Simulation summary

MACE-MPA-0 (machine-learned potential) predicts that Sc4TlIn3Se8 in R-3m has a C44 of 22.77 GPa, a highest Γ-point phonon frequency of the simulation cell of 252.4 cm^-1, a mixing enthalpy with respect to R-3m ScInSe2 and R-3m ScTlSe2 of 1.678 meV/atom, a Poisson's ratio (Voigt–Reuss–Hill average) of 0.225, a polycrystalline longitudinal elastic wave velocity vl of 3.554 km s⁻¹ and an aggregate shear-wave velocity VS of 2.116 km s⁻¹.
MACE-MPA-0 (machine-learned potential) predicts that Cu2ZnSnS4 in I-42m, No. 121 has a C44 of 37.52 GPa, a Poisson's ratio (Voigt–Reuss–Hill average) of 0.330, a polycrystalline longitudinal elastic wave velocity vl of 4.743 km s⁻¹, an aggregate shear-wave velocity VS of 2.390 km s⁻¹ and a θD^el of 292.0 K. Experiment gives Cu2ZnSnS4 (I-4) a Debye temperature of 294 K (polycrystal, calorimetric, relaxation calorimetry).
SevenNet-0 (machine-learned potential) predicts that PtBi2Se in R-3m, No. 166 (remark: doubtful: it relaxed to a cell whose proportions differ from the given one's by over 8%) has a C44 of 5.77 GPa, a Poisson's ratio (Voigt–Reuss–Hill average) of 0.440, a polycrystalline longitudinal elastic wave velocity vl of 2.508 km s⁻¹, an aggregate shear-wave velocity VS of 0.821 km s⁻¹ and a θD^el of 93.44 K.
PET-MAD-S 1.6 (machine-learned potential) gives Sc2Ti2Ge2N in I4/mmm, No. 139 a C44 of 49.76 GPa, a Poisson's ratio (Voigt–Reuss–Hill average) of 0.286, a polycrystalline longitudinal elastic wave velocity vl of 6.137 km s⁻¹, an aggregate shear-wave velocity VS of 3.359 km s⁻¹ and a θD^el of 438.3 K.